DFT results

[DFT (PBE)] Ge2 W1 Zr1 [P-6m2, hexagonal]: minimum optical phonon frequency ω_min at the Γ point (imaginary modes negative) = 123.5 1/cm
[DFT (PBEsol)] Ge1 Ni1 Pt1 Si1 [Pmn21, orthorhombic], [001] axis strained uniaxially by +0.8%: distance from germanium to the furthest atom in its first coordination sphere = 2.818 Å, average lateral strain = -0.265 %
[DFT (PBE)] ordered Mg0.5Cd0.5S [R3m, rhombohedral], +2% (0001) biaxial strain: electron effective mass = 0.19 m_0
[PBE+D3(BJ)] ordered MoS0.5Se1.5 [P3m1, trigonal], -1% (0001) biaxial strain: cell volume per atom = 19 Å³ per atom
[DFT (PBE)] Mn1 Os1 Sn1 [P63/mmc, hexagonal]: mean density of states in a window of roughly ±0.2 eV centred on E_F = 0.845 states/eV per atom, spin polarization around the Fermi energy = 13.44 %, maximum spin magnetic moment on a single atom = 3.124 μB
[EAM (force field)] Co7 Mo3 Ti3 [R3m, rhombohedral]: VRH shear modulus G = 67.35 GPa, polycrystalline Young's modulus (Hill) = 177.6 GPa, elastic modulus C11 = 290.3 GPa, elastic modulus C12 = 126.0 GPa, elastic modulus C13 = 97.84 GPa, elastic modulus C33 = 249.8 GPa
[DFT (LDA)] Cu1 F2 H2 Sc1 [R3m, rhombohedral] (remark: doubtful: it includes the strain energy of another functional's geometry): ΔH_f = -1.5 eV atom⁻¹
[SevenNet-0 (machine-learned potential)] N3 Sc2 Y1 [P-3m1, trigonal]: VRH shear modulus G = 103.6 GPa, polycrystalline Young's modulus (Hill) = 262.8 GPa, elastic modulus C11 = 323.4 GPa, elastic modulus C12 = 122.4 GPa, elastic modulus C13 = 120.0 GPa, elastic modulus C33 = 327.5 GPa
[DFT (r2SCAN)] FeSe [Fm-3m] (remark: not the ground state): total magnetic moment per atom = 1.9 μB per atom
[DFT (PBEsol)] N5 Nb1 Ti4 [Immm, orthorhombic]: ρ = 6.155 g/cm^3, mean nearest-neighbour distance = 2.104 Å, cell length a = 2.997 Å, cell length b = 4.248 Å, cell parameter along the c axis = 15.02 Å, mean Nb-site bond distance (CN = 6) = 2.154 Å
[MACE-MPA-0 (machine-learned potential)] O4 Sc1 Ta1 [I41/a, tetragonal], +2.25% [110]/[001] shear strain: elastic strain energy = -0.931 meV atom⁻¹, τ = -1.176 GPa
[DFT (PBE)] Si4 Ta3 Zr1 [Pm, monoclinic]: cell volume per atom = 16 Å³ per atom
[MS2] cubic HfO2 [Fm-3m], at 9 GPa: directionally averaged hole effective mass (harmonic mean) = 0.697 m_0
[DFT (r2SCAN)] Sr3ZrSn2O9 [Cmmm]: electron effective mass = 0.33 m_0
[hybrid DFT (HSE06)] Li3 S4 Sb1 [I-43m, cubic]: calculated minimum direct energy gap = 3.010 eV
[DFT (PBEsol)] ordered Cd0.5Hg0.5Te [P3m1, trigonal], +2% (0001) biaxial strain: cell length a = 4.677 Å, cell parameter along the c axis = 7.402 Å, ρ = 6.729 g/cm^3, mean nearest-neighbour distance = 2.828 Å, shortest bond length from Hg to its first coordination sphere = 2.837 Å, distance from mercury to the furthest atom in its first coordination sphere = 2.843 Å
[WC] HfZr2N3 [P2/m]: ΔH_f = -2.2 eV atom⁻¹
[DFT (PBEsol)] Au1 Cu1 Ni4 Sn2 [Amm2, orthorhombic]: cell length a = 4.305 Å, cell length b = 5.627 Å, cell parameter along the c axis = 8.987 Å, ρ = 11.18 g/cm^3, mean nearest-neighbour distance = 2.565 Å, shortest bond length from Cu to its first coordination sphere = 2.549 Å
[DFT (PBE)] ordered Cd0.5Zn0.5S [R3m, rhombohedral], -1% (0001) biaxial strain: elastic strain energy = 1.750 meV atom⁻¹, mean in-plane stress σ_∥ (positive = tensile) = -1.113 GPa
[PET-OMat-S (machine-learned potential)] Fe1 Mn1 Ni6 [P4/mmm, tetragonal], +1% (001) biaxial strain: cell volume per atom = 11 Å³ per atom
[DFT (PBE)] Co3 Fe2 Ni3 [P4mm, tetragonal] (remark: doubtful: it includes the strain energy of another functional's geometry): ΔH_f = 0.0 eV atom⁻¹
[DFT (PBE)] Ba2 Bi1 [I4/mmm, tetragonal], +1% (001) biaxial strain: mean density of states in a window of roughly ±0.2 eV centred on E_F = 0.597 states/eV per atom, elastic strain energy = 0.952 meV atom⁻¹, mean in-plane stress σ_∥ (positive = tensile) = 0.370 GPa
[DFT (PBE)] Al1 N6 Sc2 Y3 [P3m1, trigonal], [11-20] axis strained uniaxially by -1.2%: cell length a = 3.303 Å, cell parameter along the c axis = 16.06 Å, ρ = 5.161 g/cm^3, mean nearest-neighbour distance = 2.291 Å, shortest bond length from Sc to its first coordination sphere = 2.286 Å, distance from scandium to the furthest atom in its first coordination sphere = 2.318 Å
[PBE+D3] Ag6 As1 O8 P1 [P23, cubic], under 12 GPa: cell volume per atom = 13 Å³ per atom
[r2SCAN+SOC] skutterudite LaOs4Sb12: calculated E_g = 0.0 eV [experiment: band gap = 0 eV (a metal, no gap)]
[DFT (r2SCAN)] ordered InP0.25Sb0.75 [P-4m2, tetragonal]: VRH shear modulus G = 24.35 GPa, polycrystalline Young's modulus (Hill) = 62.53 GPa, elastic modulus C11 = 85.51 GPa, elastic modulus C12 = 21.92 GPa, elastic modulus C13 = 37.33 GPa, elastic modulus C33 = 70.00 GPa
[DFT (PBE)] Nb1 O4 Zr1 [P-4m2, tetragonal]: mean density of states in a window of roughly ±0.2 eV centred on E_F = 0.643 states/eV per atom
[DFT (PBE)] Fe1 K1 Te2 [C2/c, monoclinic], +1.5% (010) biaxial strain: total magnetic moment per atom = 0.0 μB per atom
[MACE-MPA-0 (machine-learned potential)] K1 S2 Ti1 [R-3m, rhombohedral], biaxially strained by +3% in the (11-20) plane, cell otherwise fixed: elastic strain energy = 13.95 meV atom⁻¹, mean in-plane stress σ_∥ (positive = tensile) = 3.274 GPa
[optB88-vdW] B1 N1 [P-6m2, hexagonal], +3% (0001) biaxial strain (remark: without LO-TO splitting): highest-frequency Γ mode without LO–TO splitting = 1215 1/cm [experiment: unstrained B1 N1 (hexagonal, AA' stacking, P63/mmc): highest zone-centre phonon = 1366 cm⁻¹ (Raman spectroscopy)]
[DFT (PBEsol)] Al1 N1 [Fm-3m, cubic]: VRH shear modulus G = 228.4 GPa, polycrystalline Young's modulus (Hill) = 531.6 GPa, energy relative to wurtzite = 103.6 meV atom⁻¹, Poisson's ratio from the Hill-averaged bulk and shear moduli = 0.164, longitudinal wave velocity of the polycrystalline aggregate = 11.75 km/s [experiment: Al1 N1 (P63mc): shear modulus = 135 GPa (isotropic average of measured elastic constants), Poisson's ratio = 0.24 (ceramic, 298 K, hot-pressed), longitudinal speed of sound = 10.72 km/s (ceramic, hot pressed, 1% porosity); Al1 N1 (hexagonal, P63mc): Young's modulus = 308 GPa (ceramic)]
[MACE-MPA-0 (machine-learned potential)] Al1 Ga1 O3 [R3c, rhombohedral]: energy relative to the R32 ordering = -3.314 meV atom⁻¹